Computed values

When Al$_{2}$NiCo [P4/mmm, #123] (-3.6% biaxial strain in (110), no Poisson relaxation) is calculated with PBE, the mean distance to the closest neighbouring atom is 2.432 Å, the distance from cobalt to the closest atom in its first coordination shell is 2.432 Å and the longest Co–neighbour distance in the first coordination sphere is 2.432 Å. We ran PBE+U on ZnCr$_{3}$YO$_{8}$ [P3m1, #156] and found that its a is 5.954 Å and its c-axis length is 5.076 Å. When BaCrOF4 [Fdd2] is calculated with PBE+U, the total magnetic moment per atom is 0.3 μ_B/atom. We ran MACE-MPA-0 (machine-learned potential) on Pt$_{3}$CoGe$_{4}$ [Pm, #6] ((010)-plane biaxial strain: +1.6%) and found that its mean atomic volume is 16 Å3/atom. We ran r2SCAN on Ga$_{4}$N$_{3}$Sb [P3m1, #156] (under 1 GPa) and found that its computed E$_{gap}$ is 0.0 eV. When Sn4Ge9Si3 [P3m1] (+3% uniaxial strain along [0001]) is calculated with PET-OMAD-S (machine-learned potential), the E$_{strain}$ is 7.238 meV/atom and the uniaxial tensile stress (negative in compression) is 3.080 GPa. Measurements on Co (cubic close-packed (fcc), nanocrystalline, Fm-3m) find an ordered moment of 1.8 μB (film, 21.6 nm, for Co, 300 K, SQUID magnetometry). We ran r2SCAN on fcc Co and found that its N(E) within ~0.2 eV of E$_{F}$ is 0.682 states/eV per atom, its average Fermi velocity is 5.393 10⁵ m/s, its spin polarization near the Fermi level is -64.91 % and its maximum local spin moment is 1.955 μ_B. When a two-dimensional crystal of AlBCO is calculated with PW91 (remark: doubtful), the VBM depth below vacuum is 4.5 eV. We ran TPSS on NbYCd$_{2}$O$_{6}$ [Cc, #9] (remark: doubtful: it includes the strain energy of another functional's geometry) and found that its formation energy is -2.2 eV atom⁻¹. We ran MACE-MPA-0 (machine-learned potential) on SnRuBa$_{2}$O$_{6}$ [Fm$\bar{3}$m, #225] (remark: without LO-TO splitting) and found that its highest optical phonon frequency at Γ is 640 cm-1. When AlIn3N4 [P-43m] is calculated with PBEsol, the D$_{calc}$ is 6.306 g/cm^3, the mean distance to the closest neighbouring atom is 2.007 Å, the a is 4.828 Å and the ⟨d⟩ from the In site to its 4 NNs is 2.154 Å. We ran LDA on CoMnVSc [P4mm, #99] (remark: doubtful) and found that its N(E) within ~0.2 eV of E$_{F}$ is 0.455 states/eV per atom. We ran HSE06 on a two-dimensional crystal of VOCl (isotropic in-plane strain of +1%) and found that its computed E$_{gap}$ is 2.5 eV. When ordered TiPtGe$_{0.5}$Si$_{0.5}$ [R3m, #160] ((11$\bar{2}$0)-plane biaxial strain: +1%) is calculated with PBE0, the computed E$_{gap}$ is 2.3 eV. When Se4TaY [P-6m2] (in the unit cell of InTaSe4) is calculated with r2SCAN+D3(BJ), the computed E$_{gap}$ is 0.0 eV. When CdZr$_{2}$ [I4/mmm, #139] is calculated with PBE, the N(E) within ~0.2 eV of E$_{F}$ is 0.790 states/eV per atom and the average Fermi velocity is 3.596 10⁵ m/s. We ran Stillinger-Weber (force field) on ordered ZnSe$_{0.5}$Te$_{0.5}$ [P2, #3] (remark: doubtful: it relaxed to a cell whose proportions differ from the given one's by over 8%) and found that its lowest zone-center optical phonon frequency (negative if imaginary) is 46.07 cm-1. We ran PBE+U on V$_{5}$AgO$_{8}$ [Pmna, #53] and found that its formation energy is -2.2 eV atom⁻¹. As measured, MgSiO3 (enstatite, Pbca) has a density of 3.19 g/cm³ (initial density before shock). We ran PBEsol on MgSiO3 [R32] and found that its D$_{calc}$ is 3.824 g/cm^3, its mean distance to the closest neighbouring atom is 1.843 Å, its a is 4.858 Å, its c-axis length is 12.80 Å and its ⟨d⟩ from the Mg site to its 3 NNs is 1.940 Å. Experiment gives SiO2 (P3221) a band gap of 9.0 eV (quartz, approximate). When alpha-quartz SiO$_{2}$ is calculated with HSE06, the computed E$_{gap}$ is 7.6 eV. When Ag$_{3}$As [P6$_{3}$/mmc, #194] is calculated with PET-OMAD-S (machine-learned potential), the elastic modulus C$_{44}$ is 9.47 GPa, the Hill-averaged Poisson ratio is 0.434, the longitudinal sound velocity v$_{l}$ (polycrystalline) is 3.425 km s⁻¹, the transverse wave speed c$_{T}$ in a polycrystalline solid is 1.169 km s⁻¹ and the Debye temperature Θ$_{D}$ from the average sound velocity is 150.5 K. When CuInNi [I4mm, #107] (under 3 GPa) is calculated with r2SCAN, the a is 3.113 Å, the c-axis length is 8.531 Å, the D$_{calc}$ is 9.522 g/cm^3, the mean distance to the closest neighbouring atom is 2.562 Å and the ⟨d⟩ from the In site to its 12 NNs is 2.761 Å. When InGaTe3 [Cm] is calculated with PBE (remark: doubtful: the gap is so narrow that the bands may be inverted), the CBM effective mass is 0.45 m0. When KF (Fm-3m) is measured, the volume is 19.11 Å³/atom (diffraction). We ran SCAN on KF [Fm-3m] and found that its mean atomic volume is 19 Å3/atom.